DFT results

Q: What does GGA-PBEsol give for monoclinic Pt₁₂PdAu₂ in No. 12?
A: The mean atomic volume is 15.2 Å³ per atom.

Task: estimate the MACE-MPA-0+D3(BJ) (machine-learned potential) result for rhombohedral Ga₂O₃ in No. 148.
Answer: mean atomic volume 10.2 Å³ per atom
In experiments on Ga2O3 (C2/m), the volume is 10.44 Å³/atom (273 K, diffraction).

Task: estimate the GGA-PBEsol result for monoclinic InGaAl₂Se₆ in No. 6.
Answer: mean atomic volume 25.8 Å³ per atom

Task: estimate the PW91 result for MgZnO2 in P3m1.
Answer: mean atomic volume 12.3 Å³ per atom

Task: estimate the PET-OMAD-S (machine-learned potential) result for orthorhombic In₂Te₃ in No. 44.
Answer: mean atomic volume 34.7 Å³ per atom
In experiments on In2Te3 (F-43m), the volume is 35.18 Å³/atom (diffraction).

Q: What does GGA-PBEsol give for MgSc2V2Cd in Cmmm?
A: The mean atomic volume is 18.6 Å³ per atom.

Task: estimate the GGA-PBEsol result for monoclinic Na₃InCo₂O₆ in No. 12.
Answer: mean atomic volume 10.4 Å³ per atom

Q: What does MACE-MPA-0+D3(BJ) (machine-learned potential) give for tetragonal Y₇ScIn₄N₁₂ in No. 139?
A: The mean atomic volume is 13.7 Å³ per atom.

Q: What does PBEsol+D3(BJ) give for tetragonal RbNaH₂ in No. 123?
A: The mean atomic volume is 19.9 Å³ per atom.

Q: What does PET-OMat-S (machine-learned potential) give for MnSnO3 in R3c (remark: not the ground state)?
A: The mean atomic volume is 12.3 Å³ per atom.
Experimentally, MnSnO3 (R-3) has a volume of 12.02 Å³/atom (diffraction).

Q: What does GGA-PBEsol give for orthorhombic Ti₃Co₂PdGe₃ in No. 38?
A: The mean atomic volume is 13.9 Å³ per atom.

Q: What does GGA-PBE give for orthorhombic Co₄HfZrGe₄ in No. 65?
A: The mean atomic volume is 14.8 Å³ per atom.

Q: What does r²SCAN give for In4SbP3 in P-43m?
A: The mean atomic volume is 27.9 Å³ per atom.

Q: What does PET-MAD-S 1.6 (machine-learned potential) give for W6C5 in C2/m?
A: The mean atomic volume is 10.8 Å³ per atom.

Q: What does PET-MAD-S 1.6 (machine-learned potential) give for tetragonal Si₂GeC in No. 115?
A: The mean atomic volume is 15.0 Å³ per atom.

Task: estimate the PET-OMat-S (machine-learned potential) result for rhombohedral Zn₂SSe in No. 160.
Answer: mean atomic volume 21.9 Å³ per atom

Q: What does GGA-PBEsol give for CuAu-ordered Ga₂AsP in No. 115?
A: The mean atomic volume is 21.3 Å³ per atom.

Task: estimate the MACE-MPA-0 (machine-learned potential) result for tetragonal Cs₂SnClI₅ in No. 107.
Answer: mean atomic volume 46.6 Å³ per atom

Task: estimate the PET-OMat-S (machine-learned potential) result for trigonal SrCdAlSi₂ in No. 156.
Answer: mean atomic volume 24.5 Å³ per atom

Q: What does LDA give for trigonal CdZnSe₂ in No. 156?
A: The mean atomic volume is 24.6 Å³ per atom.

Task: estimate the PET-OMAD-S (machine-learned potential) result for rhombohedral AgCu in No. 166.
Answer: mean atomic volume 14.2 Å³ per atom

Q: What does PET-OMAD-S (machine-learned potential) give for monoclinic Sb₄Se₃Te₃ in No. 12?
A: The mean atomic volume is 29.3 Å³ per atom.

Task: estimate the GGA-PBE result for C in Fd-3m.
Answer: mean atomic volume 5.7 Å³ per atom
Experiment gives it a volume of 5.67 Å³/atom (diffraction).

Task: estimate the GGA-PBEsol result for tetragonal InBi in No. 129.
Answer: mean atomic volume 29.1 Å³ per atom
In the lab, it shows a volume of 29.88 Å³/atom (diffraction).

Task: estimate the LDA result for cubic Co₄Al₃Fe in No. 229.
Answer: mean atomic volume 10.9 Å³ per atom

Task: estimate the GGA-PBEsol result for monoclinic IrCo in No. 12.
Answer: mean atomic volume 12.2 Å³ per atom

Task: estimate the r2SCAN+D3(BJ) result for monoclinic H₄SnN₂F₂ in No. 12.
Answer: mean atomic volume 9.2 Å³ per atom
As measured, it has a volume of 9.46 Å³/atom (293 K, diffraction).

Q: What does SevenNet-l3i5 (machine-learned potential) give for monoclinic TiGe₂O₆ in No. 5?
A: The mean atomic volume is 16.3 Å³ per atom.

Q: What does GGA-PBE give for orthorhombic Ba₂CuO₃ in No. 71?
A: The mean atomic volume is 17.6 Å³ per atom.

Task: estimate the GGA-PBEsol result for monoclinic Ga₂Al₂SiO₈ in No. 12.
Answer: mean atomic volume 9.9 Å³ per atom

Q: What does PET-OMAD-S (machine-learned potential) give for trigonal GeSi₂C₂Sn in No. 156?
A: The mean atomic volume is 15.3 Å³ per atom.

Task: estimate the MACE-MPA-0+D3(BJ) (machine-learned potential) result for In5GaAl4P10 in Pm.
Answer: mean atomic volume 22.9 Å³ per atom